{"formula": "distrontium diphosphate", "sg": "No. 12", "case": "(110) slab, 5.7 Å thick layer", "xc": "r2SCAN+D3(BJ)-ATM", "electron affinity (EA) [eV]": 1.01}
{"formula": "IrO₆PdSr₂", "sg": "No. 2", "xc": "r2SCAN+D3(BJ)", "DOS within ~0.4 eV of EF [states/eV per atom]": 0.178, "spin polarization near the Fermi level [%]": -18.28, "largest local magnetic moment (spin contribution) [Bohr magnetons]": 1.213}
{"formula": "N₃Ti₄", "sg": "No. 139", "case": "(100) slab, 4.2 Å thick layer", "xc": "r2SCAN", "surface formation energy [J/m^2]": 1.64}
{"formula": "BaRh2Zn", "sg": "R-3m", "case": "(11-20) surface, 4.4 Å film", "xc": "PBEsol", "DOS within ~0.2 eV of EF [states/eV per atom]": 1.327}
{"formula": "Ta2RuPt", "sg": "I4/mmm", "xc": "HSE06", "DOS within ~0.4 eV of EF [states/eV per atom]": 0.580}
{"formula": "VMoNbS6", "case": "neutral S vacancy (next to 2 Mo and 1 V) in a sheet, 27-atom cell, from the pure elements", "xc": "PET-OMat-S (machine-learned potential)", "defect formation enthalpy ΔHf [eV]": 2.66}
{"formula": "Al₄CoCu₃", "sg": "No. 123", "case": "(110) slab, 10.3 Å thick layer", "xc": "HSE06", "remark": "doubtful", "workfunction [eV]": 4.59}
{"formula": "MgCd2HgS4", "sg": "P3m1", "xc": "r2SCAN", "unit cell dimension a [Å]": 4.139, "unit cell dimension c [Å]": 13.44}
{"formula": "M-type gadolinium orthotantalate", "case": "(010) slab, 11.0 Å thick layer", "xc": "HSE12", "ionisation energy [eV]": 8.39}
{"formula": "AsB₃N₂", "sg": "No. 119", "case": "(100) slab, 4.2 Å thick layer", "xc": "HLE16", "remark": "doubtful", "workfunction [eV]": 6.01}
{"formula": "PtSiTi", "sg": "No. 62", "case": "neutral vacancy on the platinum sublattice, 24-atom cell, chemical potentials of the pure elements", "xc": "rMS-RPBEl", "remark": "doubtful: it includes the strain energy of another functional's geometry", "defect formation enthalpy ΔHf [eV]": 3.07}
{"formula": "CuEuGa₂Zn", "sg": "No. 24", "xc": "HISS", "remark": "doubtful: it includes the strain energy of another functional's geometry", "excess enthalpy over a mechanical mixture of P4/nmm EuCu₂Ga₂ and P4/nmm EuZn₂Ga₂ [meV per atom]": 0.433}
{"formula": "Fe₅MnSn₂", "sg": "No. 38", "xc": "PBEsol", "formation enthalpy [eV per atom]": 0.02}
{"formula": "C15 Co₂Ta", "xc": "PBEsol", "DOS within ~0.4 eV of EF [states/eV per atom]": 1.396, "spin polarization near the Fermi level [%]": -10.22, "largest local magnetic moment (spin contribution) [Bohr magnetons]": 0.299}
{"formula": "LaNi₆Si₄", "sg": "No. 187", "xc": "r2SCAN", "DOS within ~0.4 eV of EF [states/eV per atom]": 0.547}
{"formula": "Pd2GeSi", "sg": "P4mm", "xc": "r2SCAN+rVV10", "DOS within ~0.2 eV of EF [states/eV per atom]": 0.231, "mean Fermi speed [10⁵ m/s]": 7.761}
{"formula": "La4SOSe4", "sg": "Amm2", "xc": "Hartree-Fock", "remark": "doubtful: it includes the strain energy of another functional's geometry", "excess enthalpy over a mechanical mixture of Cmcm La₂SSe₂ and Cmcm La₂OSe₂ [meV per atom]": -15.21}
{"formula": "B1 silver monochloride", "measured": "volume = 21.33 Å³/atom (diffraction)", "xc": "PBEsol", "mean atomic volume [A^3/atom]": 20.2}
{"formula": "Ag₆Al₆MoTi₂W", "sg": "No. 69", "xc": "PBEsol", "mean atomic volume [A^3/atom]": 15.9}
{"formula": "indium(I) tetraiodoindate(III)", "sg": "No. 52", "case": "(001) slab, 5.5 Å thick layer", "xc": "HSE06", "surface formation energy [J/m^2]": 0.02}
{"formula": "NbTa₃V", "sg": "No. 12", "case": "(100) slab, 6.6 Å thick layer", "xc": "r2SCAN", "workfunction [eV]": 3.70}
{"formula": "AgAl₃Co₂", "sg": "No. 123", "xc": "PBEsol", "unit cell dimension a [Å]": 2.817, "unit cell dimension c [Å]": 9.689, "crystallographic density Dx [g/cc]": 6.624, "average nearest-neighbour interatomic distance [Å]": 2.500, "shortest nearest-neighbor distance [Å]": 2.430}
{"formula": "I₁₂NiSc₇", "sg": "No. 148", "xc": "HSE06", "calculated energy separation between the highest filled and lowest empty states [eV]": 1.048, "largest local magnetic moment (spin contribution) [Bohr magnetons]": 0.664}
{"formula": "Be₂SeTe", "sg": "No. 122", "case": "(110) slab, 9.5 Å thick layer", "xc": "r2SCAN", "calculated minimum direct band gap [eV]": 2.796}
{"formula": "HgSe₂Zn", "sg": "No. 122", "xc": "OFR2", "formation enthalpy [eV per atom]": -0.48}
{"formula": "Ag₄SrZn", "sg": "No. 187", "case": "palladium replacing silver (8-fold site), 1 out of 24", "xc": "AM05", "DOS within ~0.4 eV of EF [states/eV per atom]": 0.410}
{"formula": "Ba₃Ga₂Si₂", "sg": "No. 71", "case": "neutral vacancy on the silicon sublattice, 35-atom supercell", "xc": "PBEsol", "DOS within ~0.4 eV of EF [states/eV per atom]": 0.576}
{"formula": "TiAl2", "sg": "I4/mmm", "case": "neutral Ti-on-Al antisite, 27-atom cell, Ti-rich", "xc": "r2SCAN", "defect formation enthalpy ΔHf [eV]": -0.90}
{"formula": "FIrS", "sg": "No. 156", "xc": "EV93", "remark": "doubtful", "electron effective mass [m0]": 1.40}
{"formula": "K2SCl6", "sg": "C2/m", "case": "Ga substituting for S, 1 in 4", "xc": "LDA", "calculated largest Eg near the Fermi energy [eV]": 2.147, "calculated energy separation between the highest filled and lowest empty states [eV]": 0.000}
{"formula": "CuS₂Sr", "sg": "No. 63", "case": "(001) slab, 9.0 Å thick layer", "xc": "PBEsol", "electron affinity (EA) [eV]": 3.93}
{"formula": "Cu₂KNaTe₂", "sg": "No. 164", "case": "(112̄0) slab, 8.8 Å thick layer", "xc": "SCAN+rVV10", "remark": "doubtful: it includes the strain energy of another functional's geometry", "surface formation energy [J/m^2]": 0.51}